When tetragonal VZn2AcN4 (I-42m) is calculated with HSE06, the V/N is 13 Å³/atom.
When RuRh2NiAl4 (Amm2) is calculated with MACE-MPA-0 (machine-learned potential), the V/N is 13 Å³/atom.
When Sc3HfO6 (P21/m) is calculated with MACE-MPA-0 (machine-learned potential), the V/N is 11 Å³/atom.
We ran MEAM (force field) on orthorhombic V5Ti (Cmmm) and found that its V/N is 14 Å³/atom.
We ran PBEsol on triclinic InSc3Ga2N6 (P1) (remark: doubtful: it relaxed to a cell whose proportions differ from the given one's by over 8%) and found that its V/N is 13 Å³/atom.
When orthorhombic BiCa4AsO (Cmcm) is calculated with SevenNet-l3i5+D3(BJ) (machine-learned potential), the V/N is 24 Å³/atom.
When ScCoPt2 (P4/mmm) is calculated with MACE-MPA-0 (machine-learned potential), the V/N is 15 Å³/atom.
We ran r2SCAN on trigonal Al2Rh2Si (P-3m1) and found that its V/N is 15 Å³/atom.
When monoclinic MnNaRb2O4 (P2_1/m) is calculated with r2SCAN, the V/N is 17 Å³/atom. Experiment gives it a volume of 17.55 Å³/atom (293 K, diffraction).
We ran SevenNet-l3i5 (machine-learned potential) on cubic Pt12Cr3V (Im-3m) and found that its V/N is 15 Å³/atom.
We ran EAM (force field) on rhombohedral Al4AgNi3 (R3m) and found that its V/N is 15 Å³/atom.
When rhombohedral TmRbO2 (R-3m) is calculated with PBEsol, the V/N is 16 Å³/atom. Experimentally, TmRbO2 (R-3m) has a volume of 16.57 Å³/atom (diffraction).